First-principles data

TeO3 (R-3c), at 15 GPa | PET-MAD-S 1.6 (machine-learned potential) | lowest q = 0 optical phonon frequency ν_opt (minus sign if imaginary): 231.2 cm⁻¹
germanium telluride (GeTe) (P63mc) | r2SCAN+rVV10 | atomic volume: 33.5 A^3/atom; vs expt.: GeTe (Fm-3m): volume 26.81 Å³/atom (diffraction)
TaWMoP3 (P-6) | PET-OMAD-S (machine-learned potential) | ΔEf: -0.77 eV per atom
α-tungsten monoboride, (001) biaxial strain, ε = -1.6% | SCAN | average DOS within approximately ±0.2 eV of the Fermi level: 0.280 states/eV per atom
Cd2HgS4Zn (P3m1), (0001) biaxial strain, ε = +1.6% | HSE06@PBE | calculated energy band gap: 1.58 eV
GaAl3N4 (P3m1) | PBE | hole eff. mass (directional harmonic avg.): 0.713 m_0
β-silicon nitride (P63/m), under 16 GPa | HSE06@PBE | calculated energy band gap: 5.99 eV; vs expt.: Si3N4 (amorphous) at ambient pressure: band gap 5.0 eV (298 K)
stishovite (silica) (P42/mnm) | PBEsol0 | calculated minimum direct band gap: 7.933 eV; vs expt.: optical gap 8.75 eV (single crystal, 290 K, optical absorption threshold)
BiGaNi2O5 (Cmcm) | r2SCAN | total magnetic moment per atom: 0.00 μB per atom
InN4Sc2Y (I4/mmm), under uniaxial strain of +2.25% in the [100] direction, other dimensions fixed | PBEsol | strain-induced change in total energy: 5.864 meV/atom | uniaxial stress (tension positive): 6.699 GPa
Ti2O3 (R-3m), at 1.5 GPa | PBE+U (remark: doubtful: it relaxed to a cell whose proportions differ from the given one's by over 8%) | calculated minimum direct band gap: 1.710 eV
Ge3HfO8 (Cmmm), (001) biaxial strain, ε = -2.4% | PBEsol | calculated energy band gap: 2.10 eV
FPSbTl (R3m), +0.75% strain applied along the [1-100] axis | rev-vdW-DF2 | calculated energy band gap: 0.00 eV
InN2Sc (P4/mmm), +0.5% strain applied along the [110] axis | r2SCAN | lowest q = 0 optical phonon frequency ν_opt (minus sign if imaginary): 155.8 cm⁻¹
tungsten disulfide (WS2) (P63/mmc), (0001) biaxial strain, ε = +1.2% | LDA | electron effective mass: 0.53 m_0
Mn2SeTe (P-6m2), -3.6% strain applied along the [0001] axis | PBE | calculated energy band gap: 0.00 eV; vs expt.: Mn2SeTe (alloy, P63mc): band gap 2.7 eV (film, UV-visible optical transmission)
C2HfMoV (R3m) | PET-OMAD-S (machine-learned potential) | isotropic shear modulus μ (Hill approximation): 103.4 GPa | E_Hill: 268.6 GPa | elastic stiffness coefficient c11: 408.4 GPa | elastic stiffness coefficient c12: 111.2 GPa | elastic stiffness coefficient c13: 142.6 GPa | elastic stiffness coefficient c33: 389.9 GPa
Ta2O5 (Cmmm), +2.25% biaxial strain in the (001) plane | PET-MAD-S 1.6 (machine-learned potential) (remark: without LO-TO splitting) | highest Γ-point phonon frequency: 733 cm⁻¹
CuKS3Zr (Cmcm), (100) biaxial strain, ε∥ = +2%, ε⊥ = 0 | LDA (remark: doubtful) | electron effective mass: 0.58 m_0
AlLa6Mg (P4/mmm), +1% strain applied along the [001] axis | PBEsol | unit cell dimension a: 4.936 angstrom | lattice constant c: 9.997 angstrom | crystal density: 6.031 g/cm³ | average nearest-neighbor distance: 3.460 angstrom | shortest bond length from Mg to its first coordination sphere: 3.490 angstrom | first-shell Mg bond distance (max.): 3.576 angstrom
silver antimony telluride (AgSbTe2) (P4/mmm) | r2SCAN | atomic volume: 28.2 A^3/atom; vs expt.: volume 27.91 Å³/atom (293 K, diffraction)
γ-gallium selenide, (0001) biaxial strain, ε = +1.5% | PBE+D3(BJ) | lowest q = 0 optical phonon frequency ν_opt (minus sign if imaginary): 55.18 cm⁻¹
CoCu (P-6m2), +0.75% biaxial strain in the (10-10) plane | MEAM (force field) | atomic volume: 11.7 A^3/atom
zinc-blende gallium arsenide, under 4 GPa | GFN1-xTB (tight binding) | atomic volume: 22.6 A^3/atom; vs expt.: GaAs (F-43m) at ambient pressure: volume 22.59 Å³/atom (diffraction)
MgO2Zn (Cm) | PBEsol | shortest bond length from O to its first coordination sphere: 1.960 angstrom | first-shell O bond distance (max.): 1.992 angstrom
RuNiSi4 (R-3m), at 8 GPa | vdW-DF-cx | average DOS within approximately ±0.2 eV of the Fermi level: 0.329 states/eV per atom
Cd3MgTe2Se2 (Pm) | HSE06@PBE | calculated energy band gap: 1.23 eV
AlCr4CuS8 (F-43m), under 9 GPa | PBE | unit cell dimension a: 9.695 angstrom | crystal density: 4.045 g/cm³ | average nearest-neighbor distance: 2.254 angstrom | shortest bond length from S to its first coordination sphere: 2.224 angstrom | first-shell S bond distance (max.): 2.384 angstrom | relative volume variation: -7.819 %; vs expt.: AlCr4CuS8 (cubic breathing pyrochlore (A-site ordered spinel), F-43m) at ambient pressure: a = 9.903 Å (25 K, powder XRD)
C7HfTa4W2 (R3m), (0001) biaxial strain, ε = +1.5% | rev-vdW-DF2 | average DOS within approximately ±0.4 eV of the Fermi level: 0.336 states/eV per atom
GeO7SiY2 (Cm), +1% strain applied along the [001] axis | HSE06@PBE | calculated minimum direct band gap: 6.349 eV
In2GaAlSe6 (R3) | PBE | ΔEf: -0.52 eV per atom
NiAs-type aluminum phosphide (P63/mmc), (0001) biaxial strain, ε = -0.5% | PBEsol | lowest q = 0 optical phonon frequency ν_opt (minus sign if imaginary): 193.0 cm⁻¹